First-principles data

Ti2CoNiPt4Al4 (Cm) / MACE-MPA-0 (machine-learned potential) / volume per atom 14.3 Å^3/atom
Y₃PSb₂ (I4/mmm, no. 139) / r2SCAN-L (remark: doubtful: it includes the strain energy of another functional's geometry) / formation enthalpy -1.42 eV per atom
CrIr (Pmma) / HSE (remark: doubtful) / average band velocity magnitude at EF 5.012 10⁵ m/s
strontium scandate (Cmcm, no. 63), neutral oxygen monovacancy (V_O) (next to 4 Sc), 42-atom supercell, referenced to the pure elements / HSE (remark: doubtful: it includes the strain energy of another functional's geometry) / E_form 6.68 eV
K₂MgGeS₄ (C2, no. 5), indium replacing germanium (In_Ge), sublattice concentration 1/4 / GGA-PBEsol (remark: doubtful: the moment doesn't fit the electron count, so bands are partly filled on this k-mesh) / net μ_spin per cell 0.763 μB / maximum local spin moment 0.090 μB
Ba₃In₂O₆ (I4/mmm, no. 139) / r²SCAN / a 4.207 angstrom / lattice parameter c 21.65 angstrom; vs measured: a = 4.192, c = 21.689 Å (diffraction)
MnRhP (Pnma) / GGA-PBEsol / theoretical VBM–CBM gap 0.00 eV
In₄HgSe₃ (Pmn2₁, no. 31) / PET-OMat-S (machine-learned potential) (remark: without LO-TO splitting) / highest Γ-point phonon frequency 163 cm-1
ordered BaS₀.₅Te₀.₅ (Pmmn, no. 59) / r²SCAN / arithmetic mean of the Voigt and Reuss shear moduli 21.18 GPa / Hill-averaged Young's modulus 53.30 GPa / νH 0.258 / polycrystalline longitudinal sound velocity 3.723 km s⁻¹ / transverse sound velocity vt of the polycrystalline aggregate 2.125 km s⁻¹ / Debye temperature from elastic constants 208.3 K
Al₂Ge₂O₇ (P2₁/c, no. 14), (0 1 0) surface, 14.4-Å-thick slab / HSEsol / CBM depth below vacuum 4.17 eV
Sr3Pt7Zn2 (C2/m), Ga substituting for Zn, 1 in 6 / GGA-PBEsol / substitution energy -0.49 eV
LaMnSi (P4/nmm, no. 129), neutral antisite lanthanum on the manganese sublattice (La_Mn), 24-atom supercell, referenced to the pure elements / GGA-PBEsol / E_form 2.71 eV
CsCO3 (R-3c), neutral O vacancy, 40-atom cell, from the pure elements / r²SCAN (remark: doubtful: the cells may be in different spin or electronic states, so their differences needn't come from the stated change) / E_form -3.55 eV
Zr₄GaSi (I422, no. 97), neutral zirconium monovacancy (V_Zr), 24-atom supercell, referenced to the pure elements / LDA (remark: doubtful: it includes the strain energy of another functional's geometry) / E_form 4.27 eV
ordered Sn₀.₅Ge₀.₅S₀.₅Se₁.₅ (P2₁/m, no. 11), nanosheet, 1L / MACE-MPA-0+D3(BJ) (machine-learned potential) / formation enthalpy -0.24 eV per atom
NaSr₂LaS₄ (P2/m, no. 10), neutral sulfur monovacancy (V_S) (next to 2 La, 1 Na and 3 Sr), 32-atom supercell / GGA-PBEsol (remark: doubtful) / net μ_spin per cell 0.444 μB / maximum local spin moment 0.016 μB
P₂WO₈ (P3̄m1, no. 164) / HSEsol / theoretical Eg^dir 3.073 eV
In3Al3GaP2As5 (Cm) / HSE / bulk modulus 70 GPa
Cu₄MnTe₃Se (Cm, no. 8) / GGA-PBEsol / density of states N(E) averaged over approximately EF ± 0.4 eV 0.426 states/eV per atom / spin polarisation near the Fermi level 40.96 % / maximum local spin moment 3.384 μB / mixing energy relative to Cu₄MnSe₄ and Cu₄MnTe₄ in the I4̄2m structure 3.530 meV per atom
AlB2-type molybdenum diboride, selenium replacing boron (Se_B), sublattice concentration 1/16 / HSE / density of states N(E) averaged over approximately EF ± 0.4 eV 0.396 states/eV per atom
MnCu₃Al₄ (P4/mmm, no. 123), neutral copper monovacancy (V_Cu) (next to 8 Al, 5 Cu and 1 Mn), 32-atom supercell, referenced to the pure elements / GGA-PBEsol / E_form 0.30 eV
Sr₂Ca₆Ir (Fm3̄m, no. 225), (1 1 1) surface, 19.5-Å-thick slab / optB88-vdW (remark: doubtful) / density of states N(E) averaged over approximately EF ± 0.2 eV 0.586 states/eV per atom
indium orthoniobate (C2/m, no. 12) / HISS / theoretical VBM–CBM gap 5.92 eV
YRh₂B₂C, thin film exposing the (100) face, around 8 angstroms thick, outermost rhodium swapped out for palladium / HSE (remark: doubtful) / density of states N(E) averaged over approximately EF ± 0.2 eV 0.214 states/eV per atom
Co₃Pd (I4/mmm, no. 139) / HSE (remark: doubtful: it relaxed to a cell whose proportions differ from the given one's by over 8%) / formation enthalpy -0.20 eV per atom
Ba₂RuAlO₆ (R3̄m, no. 166), neutral aluminum monovacancy (V_Al) (site 1 of 2), 40-atom supercell, referenced to the pure elements / r²SCAN (remark: not the ground state) / E_form 9.00 eV
ordered Sc₀.₄In₀.₄Al₀.₂N (R3̄m, no. 166), neutral indium monovacancy (V_In), 40-atom supercell / HSE / theoretical maximum gap around the Fermi energy 1.454 eV / theoretical gap between the highest occupied and lowest unoccupied levels 0.000 eV / maximum local spin moment 0.527 μB
Rb₄Hg₂O (C2/m, no. 12) / HSE (remark: doubtful: it includes the strain energy of another functional's geometry) / formation enthalpy -0.46 eV per atom
Ta₄W₅ (P3̄m1, no. 164), (101̄0) surface, 15.7-Å-thick slab / BLYP / density of states N(E) averaged over approximately EF ± 0.2 eV 0.796 states/eV per atom
manganese distannide (I4/mcm, no. 140), iridium replacing tin (Ir_Sn), sublattice concentration 1/16 / r²SCAN / density of states N(E) averaged over approximately EF ± 0.4 eV 0.593 states/eV per atom / spin polarisation near the Fermi level -25.90 % / net μ_spin per cell 28.22 μB / maximum local spin moment 3.753 μB
LaRhGe (P6₃/mmc, no. 194), (112̄0) surface, 6.4-Å-thick slab / HSEsol / work function 3.46 eV
Fe₃Ni (Immm, no. 71), (1 0 0) surface, 8.6-Å-thick slab / mBEEF / net magnetic moment μ 2.35 μB per atom